Simulation summary

compound; symmetry; case; functional; atomic volume [A^3/atom]; measured
BaSrO4; Cmmm, #65; -1% biaxial strain in the (100) plane; PBEsol; 14.8; -
Y6WO12; R-3; +1.2% uniaxial strain along [0001]; PBEsol; 13.3; unstrained Y6WO12 (R-3): volume 13.45 Å³/atom (diffraction)
wurtzite BP; P63mc; +3% uniaxial strain along [11-20]; r2SCAN; 11.9; unstrained BP (F-43m): volume 11.68 Å³/atom (diffraction)
WMoSn; I4/mmm; -; PBEsol; 18.4; -
K2PdS2; Cmc21, #36; -; HSE06; 25.1; -
AlGa3N3As; Cm, #8; -; BEEF-vdW; 14.3; -
BaCaZnBi2; Cmc21, #36; +1.5% biaxial strain in the (001) plane; PET-OMAD-S+D3(BJ) (machine-learned potential); 30.9; -
Rb2AuCl; Cmcm, #63; -; PBEsol; 35.4; -
Cd5S4Te; I-4, #82; -; Stillinger-Weber (force field); 26.5; -
InZnF3; Pm-3m, #221; -; HSE06; 14.4; -
In2PAs; P3m1, #156; -2.4% biaxial strain in the (0001) plane; SevenNet-0 (machine-learned potential); 27.0; -
ZrWSn2Se3S5; P1, #1; -; HSE06; 24.9; -
CuAl2-type Zr2Ni; -; +1.5% uniaxial strain along [110]; HSE06; 18.3; unstrained Zr2Ni (I4/mcm): volume 18.47 Å³/atom (diffraction)
In3Al3As2Sb4; P3m1; -; r2SCANh; 29.7; -
Heusler MnCo2Ge; -; -; r2SCAN+rVV10; 11.4; -
Hg3Mg3Se5Te; P3m1; -; r2SCAN; 29.0; -
YGaH6; R-3m, #166; -; revTPSS; 8.5; -
Mg2Ir2P; P4/mbm, #127; -; PBEsol; 15.9; -
HfZrTaCu; I4/mmm, #139; -; PET-OMat-S (machine-learned potential); 18.9; -
TiVMo6; P4/mmm; -; r2SCAN; 15.3; -
stannite Cu2CdSiTe4; I-42m, #121; -; PBEsol+D3(BJ); 26.2; -
Sc3Pd2Mg3Si; P-62m, #189; -; LDA; 18.2; -
CdHgSTe; Cm, #8; -; r2SCAN; 30.2; -
Sn4SSe3; R-3m, #166; -2.4% uniaxial strain along [1-100]; PET-OMAD-S (machine-learned potential); 25.4; -
TaS2IBr; P-1, #2; -; r2SCAN+D3(BJ); 26.5; -
NbMoCN; R3m; -; HSE06; 10.6; -
BaZn2Ni; R3m, #160; -; HSEsol; 22.2; -
BaMgZn2Ge2; C2/m, #12; -; PET-OMat-S (machine-learned potential); 22.4; -
stannite-type CuMn2InSe4; I-42m; -0.75% biaxial strain in the (001) plane; HSE06; 25.2; -
B27-titanium monoboride; -; -; BEEF-vdW; 10.6; volume 10.67 Å³/atom (diffraction)
indium(III) nitride (InN); F-43m, #216; -; r2SCAN; 15.7; InN (P63mc): volume 15.39 Å³/atom (diffraction)
rhombohedral aluminium carbide; -; -; mBEEF; 11.3; volume 11.42 Å³/atom (diffraction)